Computed values

GGA-PBE run on MgCdW2O8 in P2 (remark: doubtful: it includes the strain energy of another functional's geometry) finished: E_f = -2.18 eV/atom
SevenNet-0+D3(BJ) (machine-learned potential) run on rhombohedral PbBi2ZrO6 in R3, R3 configuration, 40% heteroatomic pairs finished: energy relative to the R3 ordering with 100% unlike pairs = -18.45 meV per atom
WC run on delafossite LaCuO2 finished: cell volume per atom = 17.7 Å³ per atom [lab value: volume 18.10 Å³/atom (diffraction)]
GGA-PBE run on orthorhombic Ba3ZrTi2O9 in Amm2 finished: longest Ba bond length in the first coordination shell = 3.174 Å
PET-OMat-S (machine-learned potential) run on hexagonal AuAgNi2In2 in P-6m2 finished: frequency of the lowest Γ-point optical mode (negative values denote imaginary frequencies) = -54.40 1/cm
PBE0@PBE run on triclinic SiGe3N4O2 in P1 finished: computed minimum direct energy gap = 5.354 eV
GGA-PBE run on trigonal PdNi6Cu2Sn3 in P-3m1, at 1.5 gigapascals finished: mean density of states in a window of roughly ±0.4 eV centred on EF = 0.590 states/eV per atom
PET-MAD-S 1.6 (machine-learned potential) run on InBeAs in P63/mmc finished: compression modulus = 38 GPa